DFT (r2SCAN) gives AlYGe (P$\bar{6}$2m, no. 189) a ρ of 5.138 g/cm3, an average nearest-neighbor distance ⟨d$_{NN}$⟩ of 2.726 Å, a cell length a of 7.108 Å, a c of 4.178 Å and an average distance from the Y site to its 11 nearest neighbors of 3.117 Å.

DFT (r2SCAN) predicts that epsilon-CoSi has a bulk modulus B$_{0}$ of 247 GPa. When it is measured, the bulk modulus is 207 GPa.

DFT (PBEsol) gives ε-InAu$_{3}$ (ε_[001] = -2%, uniaxial) a lowest zone-centre optic mode frequency (negative when imaginary) of 50.58 cm-1.

DFT (r2SCAN) predicts that ordered Hf$_{0.5}$Zr$_{0.5}$TaN (Imma, no. 74) has a ρ of 12.78 g/cm3, an average nearest-neighbor distance ⟨d$_{NN}$⟩ of 2.149 Å, a cell length a of 4.700 Å, a lattice parameter b of 4.700 Å, a c of 15.52 Å and an avg. distance from Zr to its 5 NNs of 2.323 Å.

optB86b-vdW gives Ag$_{2}$Ca (Imma, no. 74) a V/N of 22.6 Å^3/atom. When it is measured, the volume is 23.05 Å³/atom (diffraction).

DFT (r2SCAN) predicts that K3Ta2BiO9 (P-3m1) (remark: without LO-TO splitting) has a top zone-centre optical mode of 884 cm-1.

hybrid DFT (HSE06) predicts that GdSH (P6$_{3}$/mmc, no. 194) has a V/N of 15.6 Å^3/atom.

DD-r2SCANH gives Mg2Si2P3Sb (C2) (on the lattice of Mg2Si2P3As) a calculated bandgap energy of 1.61 eV.

PET-MAD-S 1.6 (machine-learned potential) gives Ta5W4 (P-3m1) a modulus of rigidity (Hill average) of 58.59 GPa, an E$_{VRH}$ of 158.5 GPa, a C11 of 262.8 GPa, a C12 of 140.7 GPa, a C13 of 132.5 GPa and a C33 of 274.4 GPa.

optPBE-vdW predicts that ordered Ca$_{0.5}$Sr$_{0.5}$S$_{0.5}$Te$_{0.5}$ (R3m, no. 160) has a V/N of 30.2 Å^3/atom.

DFT (PBEsol) predicts that double perovskite YBa$_{2}$SbO$_{6}$ (remark: doubtful: two programs disagree under PBEsol) has a lowest zone-centre optic mode frequency (negative when imaginary) of -64.90 cm-1.

DFT (LDA) gives CaCrO4 (I41/amd) a formation enthalpy of -2.70 eV per atom. Experimentally, CaCrO4 (I41/amd) has a formation enthalpy of -1379.1 kJ/mol, or -2.3822 eV/atom (single crystal, 298 K).

DFT (PBEsol) predicts that Ir$_{4}$ZrMg$_{3}$ (Im$\bar{3}$m, no. 229) has a formation enthalpy of -0.48 eV per atom.

r2SCAN+rVV10 predicts that TiSnO$_{3}$ (P2$_{1}$/m, no. 11) (biaxially strained by -2.4% in the (010) plane) has a V/N of 13.5 Å^3/atom.

DFT (r2SCAN) gives TiAu$_{2}$Se$_{3}$ (Imm2, no. 44) (remark: doubtful) an average high-frequency dielectric constant of 15.09 and a static refractive index n(0) averaged over directions of 3.885.

DFT (PBEsol) gives Al$_{3}$CoNiPt (P4mm, no. 99) a calculated bandgap energy of 0.00 eV.